Cd3 S2 Se1 (Imm2) | PET-OMAD-S (machine-learned potential) | volume per atom: 25.8 A^3/atom
(001) ordered Hf0.5Ti0.5O2 surface (C2/m), 21.6 Å film | MACE-MPA-0 (machine-learned potential) | γ_surf: 1.59 J m-2
Ge2 In1 O7 Sc1 (C2) | r²SCAN (remark: doubtful: it includes the strain energy of another functional's geometry) | enthalpy of formation: -2.31 eV/atom
(11-20) Ag2 Al1 Cu1 surface (P3m1), 7.1 Å film | PBEsol | mean distance to the closest neighbouring atom: 2.546 Å | vertical distance between the film's topmost and bottommost nuclei: 5.681 Å | minimum nearest-neighbour distance: 2.409 Å
ordered Hf0.75Zr0.25Se2 (P-3m1), 2D sheet, 2 layers | PBE+D3(BJ) | IP: 5.46 eV
I2 Mo1 P2 Re1 (Pmc2_1) | optB86b-vdW | enthalpy of formation: -0.05 eV/atom
InTe (indium monotelluride) (P-6m2), neutral vacant Te site (Va(Te)) (site 1 of 2), 32-atom cell, Te-rich | PBE+D3(BJ) (remark: doubtful) | ΔEf: 2.17 eV
(100) Al1 As3 Ga1 In1 surface (Imm2), 6.2 Å film | PBEsol+D3 | IP: 5.01 eV
ordered AlP0.125As0.875 (Cm) | MACE-MPA-0 (machine-learned potential) | transverse wave speed cT in a polycrystalline solid: 3.227 km s⁻¹ | ΘD (elastic): 378.0 K
(001) Cr3 Te4 surface (C2/m), 18.4 Å film | r²SCAN | electron work function: 4.98 eV [experiment: Cr3 Te4 (C2/m): work function = 5.49 eV (film, 7 nm, synchrotron photoemission)]
Si2CGe (P3m1), B substituting for Si (4-fold site), 1 in 18 | GFN1-xTB (tight binding) | density of states within about 0.4 eV of the Fermi energy: 0.102 states/eV per atom
ordered InSe0.5S0.5 (P6_3mc), 2D sheet, 3 layers | PBE+D3(BJ) | mean distance to the closest neighbouring atom: 2.593 Å | thickness d from the bottommost to the topmost atom: 21.77 Å | average interlayer spacing: 8.248 Å
(110) B2 CoFe surface, 4.0 Å film | PBEsol | density of states within about 0.2 eV of the Fermi energy: 0.778 states/eV per atom | spin polarization ratio near the Fermi energy: -54.35 % | maximum spin magnetic moment on a single atom: 2.763 Bohr magnetons
(100) Ag2 As2 Sr1 surface (P4/nmm), 6.6 Å film | PET-OMat-S (machine-learned potential) | γ_surf: 0.58 J m-2
Al1 Ga1 O3 (P-1) | PBEsol | a-axis length: 2.963 Å | lattice constant b: 5.728 Å | c: 6.191 Å
Nb2 W3 (I4/mmm), neutral W antisite on the Nb site (W(Nb)), 25-atom cell | r²SCAN | density of states within about 0.4 eV of the Fermi energy: 0.492 states/eV per atom
C2 Hf5 N6 Zr3 (Pm) | LDA | density of states within about 0.4 eV of the Fermi energy: 0.269 states/eV per atom
FeCoSi2 (P21) | PBEsol | magnetic moment: 0.25 μB per atom
Ge1 O7 Sc2 Si1 (Cm) | HSE06 | calculated band gap Eg: 6.45 eV
ordered Mg0.5Cd0.5Se (Cm) | PBEsol | volume per atom: 27.1 A^3/atom
SiGe (P1), neutral Ge vacancy (site 1 of 6), 24-atom cell, Si-rich | r²SCAN (remark: doubtful: it includes the strain energy of another functional's geometry) | ΔEf: 3.26 eV
Si9Ge3N16 (P1) | MACE-MPA-0 (machine-learned potential) | bulk modulus B0: 202 GPa
Hf1 O8 Ti2 Zr1 (Imm2) | PBE (remark: doubtful: it includes the strain energy of another functional's geometry) | enthalpy of formation: -3.18 eV/atom
Al3 Cu1 Ni1 Pt1 (P4mm) | MS2 | density of states within about 0.4 eV of the Fermi energy: 0.300 states/eV per atom
InGaN2 (I-42d), Cd substituting for Ga, 1 in 8 | PBEsol+D3(BJ) | calculated energy gap between occupied and unoccupied states: 0.000 eV
InGaNSb (R3m) | PBEsol | density of states within about 0.2 eV of the Fermi energy: 0.214 states/eV per atom
Mo1 S5 Se1 W2 (Cm), 2D sheet, 1 layer | rev-vdW-DF2 (remark: doubtful: it includes the strain energy of another functional's geometry) | enthalpy of formation: -0.88 eV/atom
(10-10) C2 Ge1 Ta1 surface (P6_3mc), 8.4 Å film | LDA | γ_surf: 1.84 J m-2
(0001) phenacite-type germanium nitride surface, 7.8 Å film | PBE | IP: 5.96 eV
CsFe2As2 (I4/mmm) | PBEsol | magnetic moment: 0.29 μB per atom
(11-20) ordered In0.5Ga0.5As surface (P3m1), 6.3 Å film | MACE-MPA-0 (machine-learned potential) | γ_surf: 0.42 J m-2
TiAlN2 (P3m1), (11-20) surface, 9.5 Å film | LDA (remark: doubtful: it includes the strain energy of another functional's geometry) | γ_surf: 1.95 J m-2